{"compound": "sinhalite (MgAlBO₄)", "method": "r2SCAN", "magnetic moment [μB/atom]": 0.0}
{"compound": "LiCaYF₆", "space_group": "P6̄", "method": "r2SCAN", "formation energy [eV/atom]": -4.1}
{"compound": "SrGeN₂", "space_group": "P2₁2₁2₁", "method": "r2SCAN", "calculated least direct gap [eV]": 3.38}
{"compound": "SrMg₂N₂", "space_group": "P3̄m1", "method": "harmonic phonons in HSE06 (as a correction to r2SCAN's)", "lowest optical phonon at Γ (negative if imaginary) by HSE06 [cm⁻¹]": 140, "highest phonon at Γ without the LO shift by HSE06 [cm⁻¹]": 515, "lowest phonon among the waves that double the cell (negative if imaginary) by HSE06 [cm⁻¹]": 90, "most imaginary phonon (negative, or 0 if there is none) by HSE06 [cm⁻¹]": 0, "top of the phonon spectrum by HSE06 [cm⁻¹]": 605, "mean phonon frequency by HSE06 [cm⁻¹]": 323}
{"compound": "Ba₂Ti₂Fe₂As₄O", "space_group": "I4/mmm", "experiment": "volume = 20.16 Å³/atom (298 K, diffraction)", "method": "r2SCAN", "volume [Å³/atom]": 21}
{"compound": "FeVO3", "space_group": "C2/m", "method": "r2SCAN", "volume [Å³/atom]": 10}
{"compound": "CuCrOCl2", "space_group": "C2/c", "method": "PBE", "calculated band gap [eV]": 0.0}
{"compound": "NiF₃ (nickel(III) fluoride)", "space_group": "P2₁/c", "method": "r2SCAN+U", "formation energy [eV/atom]": -1.8}
{"compound": "TaSiCl₈", "space_group": "Pm", "method": "r2SCAN+rVV10", "formation energy [eV/atom]": -1.6}
{"compound": "Rb₄Ni₃F₁₂", "space_group": "P2/m", "method": "r2SCAN+U", "remark": "the magnetic order is undecided", "largest atomic moment [μB]": 1.73, "magnetisation [T]": 0.15, "lead of parallel spins over the best other order [meV per magnetic atom]": 0.0}
{"compound": "Rb3Sb2Br9", "space_group": "P-3m1", "experiment": "optical gap = 2.48 eV", "method": "HSE06", "calculated least direct gap [eV]": 2.42}
{"compound": "ScTeCl", "space_group": "P6₃mc", "method": "PBE", "density [g/cm³]": 3.52, "energy above competing phases [meV/atom]": 79, "cohesive energy [eV/atom]": 4.23}